First-principles data

Compound	Space group	Case	Theory	Remark	Result	observed
FeO6Pb2Ta	Pmm2	under uniaxial strain of +1% in the [001] direction	LAK	not the ground state	maximum site-projected spin moment 4.156 Bohr magnetons	unstrained FeO6Pb2Ta (alloy, R3m): ordered moment = 3.08 μB (for Fe, 10 K, neutron powder diffraction)
Cu9EuSn4	I4/mcm	-	PBE+U	-	maximum site-projected spin moment 6.730 Bohr magnetons	-
NiO3Ti	R32	-3% (0001) biaxial strain	DFT-HSE06	not the ground state	maximum site-projected spin moment 1.682 Bohr magnetons	unstrained NiO3Ti (ilmenite, R-3): ordered moment = 2.25 μB (for Ni)
CoHfMoTi	P4mm	-	DFT-r2SCAN	doubtful	maximum site-projected spin moment 1.142 Bohr magnetons	-
F6GaKNi	P312	↑↑ spin arrangement	DFT-HSE06	-	maximum site-projected spin moment 1.788 Bohr magnetons	-
Cl2FeN3SSe	P-1	-	LAK	-	maximum site-projected spin moment 3.082 Bohr magnetons	-
NiPS3	C2/m	-	mBJ	-	maximum site-projected spin moment 1.515 Bohr magnetons	ordered moment = 1.05 μB (monoclinic layered honeycomb, for Ni, quoted from earlier experiment)
C4H12Br4FeP	F-43m	-	HSE06+D3	-	maximum site-projected spin moment 3.949 Bohr magnetons	-
Br2FeH4O2	C2/m	moments alternating up-down-up-down	DFT-r2SCAN	-	maximum site-projected spin moment 3.625 Bohr magnetons; energy referenced to the calculation started from parallel spins 5.819 meV per Fe atom	-
Na3NiO2	P42/mnm	ferromagnetic (001) sheets with alternating magnetization	DFT-HSE06	-	maximum site-projected spin moment 0.938 Bohr magnetons	-
O2V	I41/a	in the NbO2 lattice	DFT-HSE06	doubtful: differences from other cells or methods may come from unequal k-meshes, smearings or other settings	maximum site-projected spin moment 0.877 Bohr magnetons	-
Au2InTi3	P4/mmm	at 4 GPa	DFT-r2SCAN	doubtful	maximum site-projected spin moment 0.738 Bohr magnetons	-
SrCrO2	P4/mmm	+2% biaxial strain in the (100) plane, other dimensions held	optPBE-vdW	-	maximum site-projected spin moment 3.124 Bohr magnetons; energy difference ΔE with respect to the unstrained lattice 7.564 meV per atom; average in-plane normal stress (+ tensile, − compressive) 4.508 GPa	-
IrMoNbRu	F-43m	-	WC	doubtful: the smearing may have much effect on the result	maximum site-projected spin moment 0.000 Bohr magnetons	-
Cl8Mn3Na2	R-3m	↑↑ spin arrangement	DFT-PBEsol	-	maximum site-projected spin moment 4.325 Bohr magnetons	-
Gd2NiO5Pb	Immm	-	DFT-r2SCAN	-	maximum site-projected spin moment 6.754 Bohr magnetons	-
PtS6SnV	P3m1	-	TASK	-	maximum site-projected spin moment 1.639 Bohr magnetons	-
InO4Ru	P21/c	(001)-plane biaxial strain: +3%, cell clamped out of plane	DFT-HSE06	-	maximum site-projected spin moment 2.130 Bohr magnetons	-
ZnLa2MnO6	R-3	-	B3LYP	-	maximum site-projected spin moment 2.665 Bohr magnetons	-
Cr2NiS4	C2/m	-	DFT-HSE06	doubtful	maximum site-projected spin moment 2.868 Bohr magnetons	ordered moment = 2 μB (monoclinic, for Cr, neutron diffraction)
CoAl2TeO8	Cmmm	-	LAK	-	maximum site-projected spin moment 0.660 Bohr magnetons	-
Gd3NbO7	C2221	+1.5% shear strain between [010] and [100]	DFT-PBEsol	-	maximum site-projected spin moment 6.778 Bohr magnetons; energy difference ΔE with respect to the unstrained lattice 0.642 meV per atom; τ 0.997 GPa	-
Mn2GeBr6	P-31m	P-31m order with 67% unlike pairs	rev-vdW-DF2	-	maximum site-projected spin moment 4.389 Bohr magnetons	-
MnGaNO	Pca21	-	PBE0	not the ground state	maximum site-projected spin moment 4.516 Bohr magnetons; median energy of optical transitions 9.642 eV	-